DFT results

At the DFT (r2SCAN) level, tetragonal KNa4CuO2Se (space group P4/mmm, no. 123) (uniaxial strain ε = -1.5% along [001]) (remark: without LO-TO splitting) shows a top zone-centre optical mode of 682 cm⁻¹.
According to r2SCAN+D3(BJ), Mo2ReSSe5 (space group Cm) (-2.4% biaxial strain in the (001) plane) (remark: without LO-TO splitting) has a top zone-centre optical mode of 392 cm⁻¹.
According to GFN1-xTB (tight binding), Ge7Si (space group Cm) (+4.5% shear strain between [100] and [010]) (remark: without LO-TO splitting) has a top zone-centre optical mode of 313 cm⁻¹.
At the DFT (PBEsol) level, rhombohedral AuAlF6 (space group R-3, no. 148) (same cell size and shape as CuAlF6) (remark: doubtful: the cells may be in different spin or electronic states, so their differences needn't come from the stated change; without LO-TO splitting) shows a top zone-centre optical mode of 599 cm⁻¹.
At the DFT-LDA level, cubic Ta2WTi (space group Fm-3m, no. 225) (same cell size and shape as Ta2WCu) (remark: without LO-TO splitting) shows a top zone-centre optical mode of 248 cm⁻¹.
According to PET-OMAD-S (machine-learned potential), β-silicon nitride (+3.38% shear deformation between [0001] and [11-20]) (remark: without LO-TO splitting) has a top zone-centre optical mode of 1027 cm⁻¹. Measurements on unstrained Si3N4 (P63/m) find a highest zone-centre phonon of 1047 cm⁻¹ (Raman).
According to DFT (PBEsol), rhombohedral Sc2ZnO4 (space group R3m, no. 160) (remark: without LO-TO splitting) has a top zone-centre optical mode of 658 cm⁻¹.
According to DFT (PBEsol), tetragonal Ga2Al3P5 (space group I-4m2, no. 119) (P = 3 GPa) (remark: without LO-TO splitting) has a top zone-centre optical mode of 482 cm⁻¹.
At the DFT (PBEsol) level, cubic AgGeSb (space group F-43m, no. 216) (remark: without LO-TO splitting) shows a top zone-centre optical mode of 132 cm⁻¹.
According to hybrid DFT (HSE06), NbAg4 (space group I4/m) (remark: without LO-TO splitting) has a top zone-centre optical mode of 180 cm⁻¹.
According to DFT (r2SCAN), trigonal BaSr2ZrAl2O9 (space group P-3m1, no. 164) ((0001)-plane biaxial strain: +0.5%) (remark: without LO-TO splitting) has a top zone-centre optical mode of 767 cm⁻¹.
At the DFT (r2SCAN) level, tetragonal Al4NSb3 (space group I-42m, no. 121) (uniaxial strain ε = +3% along [110]) (remark: without LO-TO splitting) shows a top zone-centre optical mode of 552 cm⁻¹.